Within WC, monoclinic Cs2F2H4K3Na [No. 5] (remark: doubtful: it includes the strain energy of another functional's geometry) is found to have an energy of formation of -1.0 eV/atom.

Within PBEsol, orthorhombic Al3As3InP [No. 25] (at p = 4 GPa) is found to have a lowest optical phonon at the zone centre (negative if imaginary) of 49.39 cm⁻¹.

tetragonal LiNSr2Te [No. 123] was studied in PBEsol (remark: doubtful: the gap is so narrow that the bands may be crossed or inverted), where its calculated smallest direct gap equals 0.045 eV.

tetragonal PtRu [No. 123] was studied in PBEsol, where its volume equals 14 Å³/atom.

InSb3SeTe5 [Pm] was studied in PET-OMat-S+D3(BJ) (machine-learned potential), where its energy of formation equals -0.2 eV/atom.

Within HSE06, monoclinic AsCo2S2Sb [No. 4] is found to have a calculated smallest direct gap of 1.756 eV.

Within PBEsol, tetragonal Al2PtRu [No. 123] (remark: without LO-TO splitting) is found to have a top optical phonon of 338 cm-1.

Within PBEsol, tetragonal CuPd5Ti2 [No. 139] is found to have a Poisson's ratio (Hill average) of 0.323, a longitudinal speed of sound in a polycrystal of 5.468 km/s, a transverse speed of sound in a polycrystal of 2.797 km/s and an elastic Debye temperature of 385.3 K.

Measurements on TeZn (P63mc) find a band gap of 2.3 eV (nanostructure, micro-photoluminescence of single nanowires at room temperature). wurtzite TeZn [No. 186] was studied in DSH, where its calculated band gap equals 2.5 eV.

tetragonal CaInMg [No. 129] (at p = 2 GPa) was studied in PBEsol, where its volume equals 26 Å³/atom.

Within DD-r²SCANH, monoclinic GaNaSTe [No. 9] is found to have a calculated smallest direct gap of 3.571 eV.

Within HISS+SOC, rhombohedral BaO8SrTe2 [No. 148] is found to have a calculated band gap of 5.7 eV.

tetragonal H4PdSr2 [No. 139] was studied in HSE06, where its lowest optical phonon at the zone centre (negative if imaginary) equals 89.20 cm⁻¹.

hexagonal Ir2NiSi3Ti3 [No. 189] was studied in LDA (remark: doubtful: it includes the strain energy of another functional's geometry), where its energy of formation equals -0.8 eV/atom.

wurtzite MgSe was studied in LDA, where its energy relative to the zinc blende structure equals -5.29 meV/atom.

Within OFR2, tetragonal H8Hf3Zr [No. 139] is found to have a volume of 9 Å³/atom.